We ran r2SCAN0 on titanite-type CaSi$_2$O$_5$ and found that its C$_{33}$ is 403 GPa, its C$_{44}$ is 31.8 GPa and its C$_{66}$ is 103 GPa. We ran revPBE on Bi2Ga4O9 (Pbam) and found that its C$_{33}$ is 181 GPa, its C$_{44}$ is 55.9 GPa and its C$_{66}$ is 63.4 GPa. Measurements on Ta (Im-3m) find a C44 of 81.8 GPa (bcc, single crystal, 300 K, adiabatic). When bcc Ta is calculated with r2SCAN, the C$_{33}$ is 269 GPa, the C$_{44}$ is 76.2 GPa and the C$_{66}$ is 76.2 GPa. Measurements on SiC (F-43m) find a C44 of 256 GPa (cubic). When 3C-SiC is calculated with PBE0, the C$_{33}$ is 418 GPa, the C$_{44}$ is 261 GPa and the C$_{66}$ is 261 GPa. Experimentally, Ca3Cr2Si3O12 (Ia-3d) has a C44 of 84 GPa (uvarovite, garnet, single crystal, 298 K). We ran PBE on Ca$_3$Cr$_2$Si$_3$O$_{12}$ (#230) and found that its C$_{33}$ is 274 GPa, its C$_{44}$ is 76.8 GPa and its C$_{66}$ is 76.8 GPa. When monazite-type PbCrO$_4$ is calculated with revPBE+D3 (remark: D3 may have made this false), the C$_{33}$ is 51.7 GPa, the C$_{44}$ is 18.1 GPa and the C$_{66}$ is 13.4 GPa. When dhcp La (#194) is calculated with r2SCAN0, the C$_{33}$ is 45.2 GPa, the C$_{44}$ is 10.1 GPa and the C$_{66}$ is 11.9 GPa. As measured, Fe (Im-3m) has a C44 of 114 GPa (single crystal, 300 K). When bcc Fe (Im-3m) is calculated with r2SCAN, the C$_{33}$ is 226 GPa, the C$_{44}$ is 99.6 GPa and the C$_{66}$ is 99.6 GPa. When Nb$_2$CAs MAX phase is calculated with PBE0, the C$_{33}$ is 414 GPa, the C$_{44}$ is 193 GPa and the C$_{66}$ is 138 GPa. When rock salt BaSe is calculated with AM05, the C$_{33}$ is 85.2 GPa, the C$_{44}$ is 15.7 GPa and the C$_{66}$ is 15.7 GPa. Experiment gives V3Ge (Pm-3n) a C44 of 69.8 GPa (at room temperature, by ultrasonic pulses, on a single crystal). We ran vdW-DF2 on A15 V$_3$Ge and found that its C$_{33}$ is 218 GPa, its C$_{44}$ is 32.6 GPa and its C$_{66}$ is 32.6 GPa. As measured, Cr (Im-3m) has a C44 of 100.8 GPa (bcc, single crystal, 298 K). We ran AM05 on alpha-Cr and found that its C$_{33}$ is 540 GPa, its C$_{44}$ is 108 GPa and its C$_{66}$ is 108 GPa.